ordered Sr0.5Ca0.5O in R-3m, ε_biax = -4.5% in the (11-20) plane; r2SCAN meta-GGA (remark: without LO-TO splitting); highest-frequency Γ mode without LO–TO splitting 493 cm-1
Ag1 Cd1 Cu1 Si1 Te4 in I-4; r2SCAN+rVV10 (remark: doubtful: it includes the strain energy of another functional's geometry); E_f -0.2 eV per atom
Cd1 Hg2 Te5 Zn2 in R3m; MGGAC; conduction-band effective mass 0.12 m_0
copper(I) dicyanamide (CuC2N3) in Cmcm, ε_biax = +2% in the (010) plane; DFT-LDA (remark: doubtful: it relaxed to a cell whose proportions differ from the given one's by over 8%); mean atomic volume 12 Å³/atom
Al1 Au1 In1 Sc1 in Pmmm, at the lattice parameters of ScInGaAl; revTPSS; N(E) within ~0.2 eV of EF 0.442 states/eV per atom
SbTeS in C2/m; DFT (PBEsol) (remark: doubtful); static k value 56
Cu1 Pt7 in Fm-3m; r2SCAN meta-GGA (remark: without LO-TO splitting); highest-frequency Γ mode without LO–TO splitting 206 cm-1
Al1 Co2 Ge2 in P-3m1; DFT (PBEsol); incompressibility 157 GPa
InGa5As6 in P31m; r2SCAN meta-GGA; a 7.007 Å; unit-cell edge length c 6.666 Å; mass density 5.348 g/cm3; mean nearest-neighbour (NN) spacing 2.466 Å
C1 N1 V4 in C2/m, at the lattice parameters of Ta4CN; r2SCAN meta-GGA; mean nearest-neighbour (NN) spacing 2.074 Å; mean distance between the vanadium site and the 3 closest atoms 2.081 Å
hafnium monosulfide (HfS) in P63/mmc; r2SCAN meta-GGA (remark: doubtful: two programs disagree under PBEsol); 300 K lattice-scattering resistivity in the basal plane 31.40 μΩ-cm; dimensionless electron–phonon coupling λel-ph 0.485
I1 Pb2 Sb1 in R-3m; PET-OMAD-S (machine-learned potential); mean atomic volume 35 Å³/atom
K2 O8 Pb1 S1 Se1 in R3m; HSE06 hybrid DFT; mean atomic volume 15 Å³/atom
silica (SiO2) in Cc, ε_biax = -0.8% in the (010) plane; PBEsol+D3; calculated minimum direct band gap 5.769 eV; vs experiment: unstrained SiO2 (P42/mnm): optical gap = 8.75 eV (single crystal, 290 K, optical absorption threshold)
Ba2 O9 V3 in P21; DFT (PBEsol); mean atomic volume 15 Å³/atom; vs experiment: volume = 14.70 Å³/atom (diffraction)
Li2ZnGeS2Se2 in C2; DFT-LDA (remark: doubtful); mh* (harmonic average over directions) 0.548 m_0